First-principles data

Crystal & Symmetry & System & Method & Result & lab value \\
\hline
cubic hafnium trialuminide & Pm-3m & cell parameters taken from HfIr$_{3}$ & r2SCAN & theoretical bandgap energy 0.0 eV & unstrained HfAl3 (I4/mmm): band gap = 0 eV (metallic, no gap) \\
trigonal gallium aluminum arsenide GaAl$_{3}$As$_{4}$ & P3m1 & - & mBJ & theoretical bandgap energy 1.9 eV & Ga0.25Al0.75As (alloy, F-43m): band gap = 2.0 eV (300 K, indirect, Schottky barrier photoresponse) \\
rhombohedral beryllium zinc sulfide BeZnS$_{2}$ & R3m & - & PET-OMAD-S (machine-learned potential) & VRH shear modulus G 44.05 GPa; VRH Young's modulus 112.4 GPa; elastic stiffness constant C$_{11}$ 145.6 GPa; elastic stiffness constant C$_{12}$ 53.19 GPa; elastic stiffness constant C$_{13}$ 45.20 GPa; elastic stiffness constant C$_{33}$ 174.4 GPa & - \\
zinc telluride & - & - & SevenNet-l3i5 (machine-learned potential) & V/N 30 Å^3/atom & volume = 28.22 Å³/atom (diffraction) \\